Compound & Space group & System & Theory & Volume [Å³/atom] & measured \\
\hline
Nb₈Ni₂GaSi & P422 & - & PET-OMat-S (machine-learned potential) & 16.4 & - \\
AuCo₄GaS₈ & F4̄3m & at 8 GPa & PET-OMat-S (machine-learned potential) & 15.3 & - \\
TaRu₃ & Pm3̄m & uniaxial strain ε = +0.5% along [110] & DFT (r2SCAN) & 14.6 & - \\
CaCu5-type lanthanum pentanickel & - & (0001) plane strained biaxially by -1% & CHGNet 0.3.0 (machine-learned potential) & 14.1 & unstrained LaNi5 (P6/mmm): volume 14.42 Å³/atom (diffraction) \\